Calculated properties

PET-OMAD-S (machine-learned potential) gives CsNaTe (P4/nmm) a V/N of 39.0 Å³ per atom. PBEsol predicts that Ga2PAs (F-43m) has a V/N of 21.3 Å³ per atom. GFN1-xTB (tight binding) gives ZB GaAs (uniaxial strain ∥ [001]: -1%) a V/N of 24.0 Å³ per atom. As measured, unstrained GaAs (F-43m) has a volume of 22.59 Å³/atom (diffraction). PBE gives Ni5S8 (No. 12) a V/N of 15.5 Å³ per atom. PBEsol predicts that InAl3C3 (No. 187) (uniaxial strain ∥ [1-100]: -0.75%) has a V/N of 13.5 Å³ per atom. LDA gives PbSnSeTe (No. 123) (at a pressure of 1 GPa) a V/N of 28.5 Å³ per atom. PBEsol predicts that Sn3SSe2 (Cmcm) has a V/N of 25.5 Å³ per atom. PBE predicts that PtNi3SiGe3 (No. 6) (-0.8% (001) biaxial strain) has a V/N of 14.2 Å³ per atom.